Computed values

Crystal	Symmetry	System	Theory	Remark	Result	expt.
AlB2N2P	I-4m2, no. 119	-3.6% uniaxial strain along [100]	PBEsol	-	lowest optical phonon at the zone centre (negative if imaginary) 275.2 cm⁻¹; mean lattice thermal conductivity at 300 K 100.5 W/(m K); lattice thermal conductivity across the c axis at 300 K 111.1 W/(m K); mean lattice thermal conductivity at 300 K with a single isotope of each element 104.0 W/(m K)	-
B1 niobium(IV) carbide	-	+1% biaxial strain in the (001) plane	PBE	-	volume 11.4 Å³/atom	unstrained NbC (Fm-3m): volume = 11.16 Å³/atom (diffraction)
Al2PAs	P-4m2	-	PBE	-	mean electron effective mass 0.30 m_e	-
A15 V3Ir	-	-	MACE-MPA-0 (machine-learned potential)	-	lowest optical phonon at the zone centre (negative if imaginary) 67.88 cm⁻¹	-
rutile SnO2	P42/mnm	-	PBEsol	-	hole mass (harmonic mean over directions) 1.397 m_e; shear modulus (Hill average) 88.29 GPa; Young's modulus (Hill average) 229.7 GPa; elastic constant C11 230.6 GPa; elastic constant C12 163.0 GPa	shear modulus = 101.7 GPa, Young's modulus = 263 GPa (298 K), C11 = 262 GPa (single crystal, ultrasonic pulse superposition), C12 = 177.2 GPa (single crystal)
CaZnO2	I4_1/amd, no. 141	-	PBEsol	doubtful	hole mass (harmonic mean over directions) 1.125 m_e	-
lithium calcium germanate	I-42m, no. 121	+4.5% biaxial strain in the (001) plane	rigid-ion Morse (force field)	-	volume 11.4 Å³/atom	unstrained Li2CaGeO4 (I-42m): volume = 10.89 Å³/atom (diffraction)
B2 ruthenium monoaluminide	-	+1.6% biaxial strain in the (001) plane	optB88-vdW	-	density of states within about 0.2 eV of the Fermi level 0.830 states/eV per atom; mean Fermi velocity 5.307 10⁵ m/s; Drude plasma energy (mean over directions) 7.612 eV; Drude plasma energy (in the basal plane) 7.580 eV; Drude plasma energy (along c) 7.675 eV; resistivity times mean free path, ρλ (mean over directions) 5.702 10⁻¹⁶ Ω m²	-